## VNi3, (10-10) surface slab, approximately 8 Å thick
LDA results
density of states within about 0.2 eV of the Fermi energy: 0.750 states/eV per atom

## KCo2Se2 (I4/mmm)
PBEsol results
lattice constant a: 3.803 Å
lattice parameter c: 13.02 Å
density: 5.555 g/cm3
avg. NN distance r_NN: 2.511 Å
average distance from K to its 20 nearest neighbors: 3.596 Å
measured: a = 3.867 Å (powder, Rietveld refinement)

## Sc4Ir2Si (R-3m)
MACE-MPA-0 (machine-learned potential) results
formation enthalpy: -0.76 eV per atom

## ZnIn2 (Fm-3m), neutral O interstitial, supercell of 24 atoms
PBEsol results
remark: doubtful
density of states within about 0.4 eV of the Fermi energy: 0.339 states/eV per atom